At the DFT-HSE06 level, trigonal Cd2SeTe (P3m1, #156) (-3% biaxial strain in the (0001) plane) shows a calculated band gap of 0.93 eV.
At the DFT-PBE level, tetragonal CsAgF2 (cesium silver fluoride) (P4/mmm, #123) shows a volume of 22.5 Å³ per atom.
At the LDA (VWN) level, tetragonal intermetallic LaMnAu2 (P4/mmm, #123) shows a calculated band gap of 0.00 eV.
According to SevenNet-l3i5 (machine-learned potential), trigonal ScLuTi2O6 (scandium lutetium titanium oxide) (P-3m1, #164) (+2.4% biaxial strain in the (10-10) plane) has an energy relative to the unstrained cell of 10.34 meV/atom and a mean in-plane stress, positive in tension of 5.620 GPa.
According to PET-OMat-S+D3(BJ) (machine-learned potential), 4H-silicon carbide (P63mc, #186) has a volume of 10.3 Å³ per atom. As measured, SiC (R3m) has a volume of 10.36 Å³/atom (diffraction).
At the PBE+D3 level, InGaAs2 (P1) (remark: doubtful: it includes the strain energy of another functional's geometry) shows an energy relative to the C2 order of 0.387 meV/atom.
According to HSE06@PBE, alpha-germanium telluride (remark: doubtful: the step to a band edge, which was taken from another method's bands, may not hold here) has a calculated band gap of 0.65 eV. Experimentally, it has a band gap of 0.6 eV (distorted rock salt).
According to DFT (LDA), rhombohedral SnSiP2 (R3m, #160) (remark: doubtful: it includes the strain energy of another functional's geometry) has a formation energy of 0.01 eV per atom.
According to RPBE, rutile tin dioxide (+1.5% biaxial strain in the (001) plane) has a lowest optical phonon at the zone centre (negative if imaginary) of 123.0 cm⁻¹.
According to DFT-PBEsol, trigonal Si3Ge2Sn (P3m1, #156) has a volume of 23.1 Å³ per atom.
According to PET-OMAD-S (machine-learned potential), WMoO6 (P4/mmm) has a lowest optical phonon at the zone centre (negative if imaginary) of -289.8 cm⁻¹.
At the PW91 level, a two-dimensional (2D) nanosheet of ZrSnSe4 (zirconium tin selenide) shows a density of states within about 0.2 eV of the Fermi level of 0.227 states/eV per atom.